In experiments on Ca3ZrSi2O9 (P21/c), the volume is 13.05 Å³/atom (diffraction). When baghdadite (Ca3ZrSi2O9) is calculated with PBE+D3, the volume is 13.1 Å^3/atom.
Measurements on KPb2Cl5 (P21/c) find a volume of 27.44 Å³/atom (diffraction). We ran optB86b-vdW on KPb2Cl5 [P21/c] (remark: it relaxed far from the starting structure) and found that its volume is 27.1 Å^3/atom.
When inverse spinel NiFe2O4 [Imma] is calculated with r2SCAN0, the volume is 10.2 Å^3/atom.
Experimentally, MgCr2O4 (Fd-3m) has a volume of 10.32 Å³/atom (293 K, diffraction). When MgCr2O4 [Cmcm] is calculated with RPBE, the volume is 9.8 Å^3/atom.
As measured, K2EuGeSe5 (P21/c) has a volume of 29.22 Å³/atom (167 K, diffraction). When K2EuGeSe5 [P21/c] is calculated with B3LYP, the volume is 32.1 Å^3/atom.
In the lab, Nb5Si3 (I4/mcm) shows a volume of 16.03 Å³/atom (diffraction). When Nb5Si3 [I4/mcm] is calculated with optB88-vdW, the volume is 16.3 Å^3/atom.
In the lab, KIn(TeO3)2 (Pnma) shows a volume of 16.01 Å³/atom (298 K, diffraction). When KIn(TeO3)2 [Pnma] is calculated with SCAN, the volume is 16.1 Å^3/atom.
We ran MS2 on ScAg2 [I4/mmm] and found that its volume is 18.3 Å^3/atom.
In the lab, CaZn2P2 (P-3m1) shows a volume of 19.31 Å³/atom (diffraction). When CaZn2P2 [P-3m1] is calculated with rev-vdW-DF2, the volume is 18.9 Å^3/atom.
Experimentally, RbPSe6 (Pca21) has a volume of 28.92 Å³/atom (293 K, diffraction). When RbPSe6 [Pca21] is calculated with PBE0, the volume is 31.7 Å^3/atom.
As measured, CsCl (Pm-3m) has a volume of 34.84 Å³/atom (diffraction). When alpha-CsCl [Pm-3m] is calculated with vdW-DF-cx, the volume is 34.0 Å^3/atom.
We ran LAK on GdRh2Si2 [I4/mmm] and found that its volume is 16.8 Å^3/atom.